{"compound": "Ga6Co6Mg", "space_group": "P6/mmm", "method": "DFT (PBEsol)", "remark": "doubtful", "net magnetic moment μ [μ_B/atom]": 0.26}
{"compound": "PtSnTe4", "space_group": "P2/m", "system": "ε_[010] = -1.2%, uniaxial", "method": "DFT (PBE)", "calculated band gap [eV]": 0.00}
{"compound": "SiWO5", "space_group": "Pm", "system": "+1.5% equibiaxial strain in (001)", "method": "DFT (PBEsol)", "first-shell O bond distance (max.) [Å]": 1.882, "lattice strain Δd/d0 of the (001) planes [%]": -0.522}
{"compound": "La2FeAlO6", "space_group": "P4/mmm", "method": "DFT (PBEsol)", "lattice constant a [Å]": 3.773, "c-axis length [Å]": 7.614, "ρ [g/cm^3]": 6.994, "mean nearest-neighbor separation [Å]": 2.041}
{"compound": "Ag6TeSe5", "space_group": "P3m1", "system": "ε_[0001] = +1.5%, uniaxial", "method": "DFT (PBEsol)", "lattice constant a [Å]": 4.275, "c-axis length [Å]": 18.96, "ρ [g/cm^3]": 6.470, "mean nearest-neighbor separation [Å]": 2.540, "shortest Ag–X distance (X in the first shell) [Å]": 2.551, "first-shell Ag bond distance (max.) [Å]": 2.722}
{"compound": "MnCdTe2", "space_group": "Cmmm", "method": "DFT (r2SCAN)", "net magnetic moment μ [μ_B/atom]": 0.00}
{"compound": "1T-hafnium disulfide", "system": "+3% equibiaxial strain in (0001)", "method": "DFT-LDA", "directional harmonic mean hole mass ⟨1/mh*⟩⁻¹ [m_e]": 0.645, "total energy per atom referenced to zero strain [meV/atom]": 18.67, "average in-plane normal stress (+ tensile, − compressive) [GPa]": 4.740}
{"compound": "GaNbS2Se2", "space_group": "P2/m", "method": "PBE+D3(BJ)", "mean distance d_avg of the 6 nearest atoms from the Nb site [Å]": 2.504}
{"compound": "SnTi2Sr2BaO9", "space_group": "P3m1", "system": "+3% equibiaxial strain in (11-20)", "method": "DFT (PBE)", "lattice constant a [Å]": 5.793, "c-axis length [Å]": 7.190, "ρ [g/cm^3]": 5.458, "mean nearest-neighbor separation [Å]": 2.107, "shortest Ba–X distance (X in the first shell) [Å]": 2.800, "first-shell Ba bond distance (max.) [Å]": 3.102}
{"compound": "β-cobalt aluminide", "system": "ε_[111] = +1.5%, uniaxial", "method": "DFT (PBE)", "V/N [Å^3/atom]": 11.8}
{"compound": "V3GeSe8", "system": "two-dimensional crystal", "method": "revPBE", "net magnetic moment μ [μ_B/atom]": 0.07}
{"compound": "TaInC2", "space_group": "P63mc", "method": "PET-OMAD-S (machine-learned potential)", "formation energy from the elements [eV per atom]": 0.51}
{"compound": "WSi2 (tungsten disilicide)", "space_group": "P6/mmm", "method": "TPSS", "density of states within about 0.2 eV of the Fermi energy [states/eV per atom]": 0.428, "avg. Fermi velocity vF [10⁵ m/s]": 7.782}
{"compound": "zinc-blende cadmium oxide", "method": "WC", "V/N [Å^3/atom]": 16.1, "experiment": "CdO (Fm-3m): volume = 12.94 Å³/atom (diffraction)"}
{"compound": "NiCrAs8", "space_group": "P-31c", "method": "DFT (PBE)", "lattice constant a [Å]": 6.695, "c-axis length [Å]": 9.435}
{"compound": "rock-salt niobium carbide", "method": "RPBE", "remark": "without LO-TO splitting", "highest-frequency Γ mode without LO–TO splitting [cm^-1]": 512, "experiment": "zone-centre TO phonon = 567 cm⁻¹ (zone-centre optical mode, TO and LO not distinguished)"}